Calculated properties

Q: What does r²SCAN give for BeCaSiO4 (P1)?
A: The total magnetic moment per atom is 0.00 μB per atom.

Task: estimate the GGA-PBE result for Mn2Si2P (P-4c2).
Answer: total magnetic moment per atom 0.20 μB per atom

Task: estimate the GGA-PBEsol result for PbBaLi2F6 (R3).
Answer: total magnetic moment per atom 0.00 μB per atom

Q: What does GGA-PBE give for AlScMgS4 (I-4)?
A: The total magnetic moment per atom is 0.00 μB per atom.

Task: estimate the GGA-PBE result for CsCl-type HgLa (Pm-3m).
Answer: total magnetic moment per atom 0.17 μB per atom

Task: estimate the r2SCAN+rVV10 result for In2EuP2 (P63/mmc) (remark: the magnetic order is undecided).
Answer: total magnetic moment per atom 1.40 μB per atom
In the lab, it shows a saturation moment per atom of 1.408 μB (hexagonal layered Zintl phase, single crystal, magnetization).

Task: estimate the r²SCAN result for CoFe2Lu (R-3m).
Answer: total magnetic moment per atom 1.49 μB per atom

Task: estimate the GGA-PBE result for DyMg8 (I4/mmm) (remark: 4f moments left out).
Answer: total magnetic moment per atom 0.00 μB per atom